In2Si2O7 (space group C2/m) / HSE06 / calculated maximum gap around the Fermi energy: 4.746 eV / calculated energy gap between occupied and unoccupied states: 4.746 eV
MgZn2Se3 (space group I-4m2, no. 119), Cu(Mg), 11.1% Cu / PBEsol (remark: doubtful: the moment doesn't fit the electron count, so bands are partly filled on this k-mesh) / calculated maximum gap around the Fermi energy: 1.287 eV / calculated energy gap between occupied and unoccupied states: 0.000 eV
Sn2GeSiO8 (space group Imm2, no. 44) / r²SCAN+D3(BJ)-ATM / calculated maximum gap around the Fermi energy: 2.656 eV / calculated energy gap between occupied and unoccupied states: 2.656 eV
vanadium(II) bromide (VBr2) (space group P-3m1, no. 164) / rVV10 (remark: not the ground state) / calculated maximum gap around the Fermi energy: 1.158 eV / calculated energy gap between occupied and unoccupied states: 1.158 eV
anti-K2NiF4-type K4OBr2 / r2SCAN / calculated maximum gap around the Fermi energy: 1.388 eV / calculated energy gap between occupied and unoccupied states: 1.388 eV
ordered MoSe1.5Te0.5 (space group P3m1, no. 156) / LAK / calculated maximum gap around the Fermi energy: 0.783 eV / calculated energy gap between occupied and unoccupied states: 0.783 eV; vs experiment: MoSe1.5Te0.5 (alloy, P63/mmc): optical gap = 1.42 eV (1 layer, photoluminescence peak)
KNaZn3O4 (space group Cm), neutral Na-on-Zn antisite (site 2 of 3), 27-atom cell / HSE06 / calculated maximum gap around the Fermi energy: 2.452 eV / calculated energy gap between occupied and unoccupied states: 0.505 eV / total magnetization of the cell: 1 μB / maximum site-projected spin moment: 0.587 μB
delafossite LaCuO2 (space group R-3m, no. 166), Eu(La), 12.5% Eu / HSE06 (remark: doubtful) / calculated maximum gap around the Fermi energy: 2.375 eV